First-principles data

Q: What does DFT-PBEsol give for A-Gd2O3 (-3.6% (10-10) biaxial strain, out-of-plane dimension fixed)?
A: The lowest optical phonon at the zone centre (negative if imaginary) is 114.8 cm⁻¹.

Task: estimate the DFT-PBEsol result for Fr3At2IBr3Cl3 in Cm.
Answer: calculated smallest direct gap 1.838 eV

Q: What does DFT-PBEsol give for AgCuY in C2/m?
A: The calculated band gap is 0.00 eV.

Task: estimate the BLYP result for SnGe in P3m1.
Answer: volume 33.0 Å³ per atom

Task: estimate the DFT-r2SCAN result for V2BC in Amm2.
Answer: density of states within about 0.2 eV of the Fermi level 0.487 states/eV per atom and mean Fermi velocity 4.086 10⁵ m/s

As measured, InCo2Cr (Fm-3m) has a = 6.06 Å (Heusler).
Q: What does DFT-r2SCAN give for L21 InCo2Cr?
A: The density is 9.026 g/cm³, the mean distance to the nearest neighbour is 2.572 Å, the lattice constant a is 5.939 Å and the mean distance from the Cr site to its 8 nearest neighbours is 2.572 Å.

Task: estimate the DFT-r2SCAN result for CuPtWTi in Pmmm.
Answer: electron-phonon coupling constant λ 0.451 and electrons' mean free path at 300 K 5.868 nm

Task: estimate the PET-OMAD-S (machine-learned potential) result for RhLiNa2H6 in Fm-3m.
Answer: energy of formation -0.39 eV per atom

Q: What does DFT-PBEsol give for SnSi5 in I-4m2?
A: The volume is 22.1 Å³ per atom.

Task: estimate the DFT-PBEsol result for TaMo4 in I4/m.
Answer: density of states within about 0.2 eV of the Fermi level 0.485 states/eV per atom

Experiment gives MgSe (zinc blende, F-43m) at ambient pressure a band gap of 4.05 eV (300 K).
Q: What does r²SCANh give for zinc-blende MgSe in F-43m (at 0.5 GPa)?
A: The calculated smallest direct gap is 3.927 eV.

Q: What does r²SCAN+D3(BJ) give for GeSi2C2Sn in P3m1?
A: The density of states within about 0.2 eV of the Fermi level is 0.122 states/eV per atom.

Task: estimate the PET-OMat-S (machine-learned potential) result for AlCdAgSe3 in Cm.
Answer: energy of formation -0.60 eV per atom

Q: What does PET-OMat-S (machine-learned potential) give for PtRb2Se2 in Immm (+3.6% biaxial strain parallel to (100))?
A: The energy relative to the unstrained cell is 11.50 meV/atom and the mean in-plane stress, positive in tension is 1.575 GPa.

In the lab, ScS (Fm-3m) shows a band gap of 0 eV (a metal, no gap).
Task: estimate the HSEsol result for rocksalt ScS.
Answer: calculated band gap 0.00 eV

Task: estimate the DFT-HSE06 result for Ga3Ag2Ta in P4mm (constrained to the TaAg2Al3 lattice).
Answer: lowest optical phonon at the zone centre (negative if imaginary) 13.75 cm⁻¹

Q: What does HISS give for Y2C electride in R-3m (shear strain of +4.5% between the [11-20] and [1-100] directions) (remark: without LO-TO splitting)?
A: The top optical phonon is 423 cm⁻¹.

Task: estimate the PET-OMAD-S (machine-learned potential) result for Cd2SnTl2Te4 in C2/m (remark: without LO-TO splitting).
Answer: top optical phonon 153 cm⁻¹

Q: What does PET-OMat-S (machine-learned potential) give for Fe2CaSi2 in I4/mmm (ε_[100] = +2%, uniaxial)?
A: The lowest optical phonon at the zone centre (negative if imaginary) is 188.5 cm⁻¹.

Q: What does DFT-r2SCAN give for Pt3Pd3Ag3CdIn2 in Cmm2 (remark: without LO-TO splitting)?
A: The top optical phonon is 186 cm⁻¹.

Q: What does MACE-MPA-0 (machine-learned potential) give for Hg2CdMgS4 in Pm?
A: The shear modulus (Hill average) is 14.85 GPa, the Young's modulus (Hill average) is 40.51 GPa, the highest zone-centre vibration of the computed cell is 305.0 cm⁻¹, the energy of mixing from MgHgS2 and CdHgS2 in the Pmc21 structure is 2.592 meV/atom, the Poisson's ratio (Hill average) is 0.364 and the longitudinal speed of sound in a polycrystal is 3.608 km/s.

Task: estimate the r²SCAN+rVV10 result for Sn2VTiO8 in Immm.
Answer: net moment 0.08 μB per atom

Q: What does DFT-r2SCAN give for CuCo3Ti4 in Pmmm (shear strain of +1.5% between the [100] and [010] directions) (remark: doubtful)?
A: The calculated band gap is 0.00 eV.

Q: What does PBEsol+D3(BJ) give for AlIn4CuSe8 in P-42m (remark: doubtful: it includes the strain energy of another functional's geometry)?
A: The energy of formation is -0.44 eV per atom.